Simulation summary

Within PBE, CrO$_{2}$Pt (C2/m, no. 12) is found to have an electronic density of states near the Fermi level (within about 0.4 eV) of 0.185 states/eV per atom and a maximum atom-resolved spin moment of 2.674 μB.
Within rev-vdW-DF2, Hf$_{2}$Se$_{10}$Ta$_{2}$Ti (P3m1, no. 156) is found to have an electronic density of states near the Fermi level (within about 0.4 eV) of 0.358 states/eV per atom.
Within PBEsol, Fe$_{8}$Ni$_{3}$Pt (P-3m1, no. 164) (under uniaxial strain of +1.5% in the [0001] direction, other dimensions fixed) is found to have an electronic density of states near the Fermi level (within about 0.4 eV) of 1.108 states/eV per atom, a degree of spin polarisation around E$_{F}$ of -47.83 %, a maximum atom-resolved spin moment of 2.641 μB, an E$_{strained}$ − E$_{unstrained}$ of 2.651 meV atom⁻¹ and a uniaxial stress (+ tensile, − compressive) of 5.288 GPa.
NbVN2 (P-6) was studied in r2SCAN, where its electronic density of states near the Fermi level (within about 0.4 eV) equals 0.141 states/eV per atom.
Ga$_{8}$ScTaTi$_{4}$ (C2/m, no. 12) (-1% uniaxial strain parallel to [001]) was studied in PBE, where its electronic density of states near the Fermi level (within about 0.4 eV) equals 0.676 states/eV per atom, its E$_{strained}$ − E$_{unstrained}$ equals 0.855 meV atom⁻¹ and its uniaxial stress (+ tensile, − compressive) equals -1.522 GPa.
Experimentally, unstrained CrSb2 (orthorhombic marcasite, Pnnm) has an ordered moment of 1.9 μB (for Cr, neutron diffraction). Within PBE, CrSb$_{2}$ (Fdd2, no. 43) (ε$_{biax}$ = -1.5% in the (010) plane) is found to have an electronic density of states near the Fermi level (within about 0.4 eV) of 0.331 states/eV per atom, a maximum atom-resolved spin moment of 2.575 μB, an E$_{strained}$ − E$_{unstrained}$ of 5.109 meV atom⁻¹ and a mean in-plane stress σ$_{∥}$ (positive = tensile) of -2.394 GPa.
CNNb$_{2}$ (C2/m, no. 12) (+1.5% uniaxial strain parallel to [100]) was studied in r2SCAN, where its electronic density of states near the Fermi level (within about 0.4 eV) equals 0.336 states/eV per atom, its E$_{strained}$ − E$_{unstrained}$ equals 3.605 meV atom⁻¹ and its uniaxial stress (+ tensile, − compressive) equals 6.981 GPa.
Within WC, CHf$_{3}$N$_{2}$ (Fmmm, no. 69) is found to have an electronic density of states near the Fermi level (within about 0.4 eV) of 0.225 states/eV per atom.
Within PBE, Sn2SeTe3 (P3m1) (remark: doubtful) is found to have an electronic density of states near the Fermi level (within about 0.4 eV) of 0.569 states/eV per atom.
Within LDA, HfS$_{8}$V$_{2}$W (P2/m, no. 10) is found to have an electronic density of states near the Fermi level (within about 0.4 eV) of 0.654 states/eV per atom.
Mo$_{2}$PtS$_{8}$Ti (P3m1, no. 156) (ε$_{biax}$ = +1% in the (0001) plane) was studied in optB88-vdW, where its electronic density of states near the Fermi level (within about 0.4 eV) equals 0.314 states/eV per atom.
Within PBE, Mo$_{3}$NbS$_{8}$ (P-6m2, no. 187) (remark: doubtful) is found to have an electronic density of states near the Fermi level (within about 0.4 eV) of 0.187 states/eV per atom.
monoclinic C$_{5}$Nb$_{6}$ (C2/m, no. 12) (ε$_{biax}$ = +2.4% in the (001) plane) was studied in PBEsol, where its electronic density of states near the Fermi level (within about 0.4 eV) equals 0.356 states/eV per atom, its E$_{strained}$ − E$_{unstrained}$ equals 19.60 meV atom⁻¹ and its mean in-plane stress σ$_{∥}$ (positive = tensile) equals 11.06 GPa.
Within PBEsol, N$_{2}$NbRu (P-6, no. 174) (at 6 gigapascals) is found to have an electronic density of states near the Fermi level (within about 0.4 eV) of 0.612 states/eV per atom.
RuPtAg2Al8 (C2) (on the lattice of RuPtCu2Al8) was studied in r2SCAN, where its electronic density of states near the Fermi level (within about 0.4 eV) equals 0.396 states/eV per atom.
Experimentally, unstrained FeI2 (P-3m1) has an ordered moment of 3.7 μB (for Fe). Within LDA, CdI2-type FeI$_{2}$ (+2% uniaxial strain parallel to [11-20]) is found to have an electronic density of states near the Fermi level (within about 0.4 eV) of 1.298 states/eV per atom and a maximum atom-resolved spin moment of 3.250 μB.
RuPtPd4Si6 (I-42m) was studied in r2SCAN, where its electronic density of states near the Fermi level (within about 0.4 eV) equals 0.543 states/eV per atom.
Sn2SiGe3 (Cm) (+1.5% uniaxial strain along [010]) was studied in LDA, where its electronic density of states near the Fermi level (within about 0.4 eV) equals 0.105 states/eV per atom.
Within LDA, Mo3ReTe8 (Pmm2) is found to have an electronic density of states near the Fermi level (within about 0.4 eV) of 0.242 states/eV per atom.
Within r2SCAN+SOC, HfN$_{3}$VZr (P3m1, no. 156) (remark: doubtful) is found to have an electronic density of states near the Fermi level (within about 0.4 eV) of 0.456 states/eV per atom.
δ-MoN (P6$_{3}$mc, no. 186) ((0001)-plane biaxial strain: +1.6%, cell clamped out of plane) was studied in PBEsol, where its electronic density of states near the Fermi level (within about 0.4 eV) equals 0.397 states/eV per atom, its E$_{strained}$ − E$_{unstrained}$ equals 11.58 meV atom⁻¹ and its mean in-plane stress σ$_{∥}$ (positive = tensile) equals 11.59 GPa.
Within revTPSS, Ba$_{2}$Si$_{5}$Sn$_{3}$Sr$_{2}$ (Cm, no. 8) is found to have an electronic density of states near the Fermi level (within about 0.4 eV) of 0.209 states/eV per atom.
AlGa$_{5}$NSb$_{5}$ (Cm, no. 8) was studied in LAK, where its electronic density of states near the Fermi level (within about 0.4 eV) equals 0.154 states/eV per atom.
Rh$_{5}$Ti$_{3}$ (Pbam, no. 55) (+2.25% shear deformation between [100] and [001]) was studied in LDA, where its electronic density of states near the Fermi level (within about 0.4 eV) equals 0.524 states/eV per atom.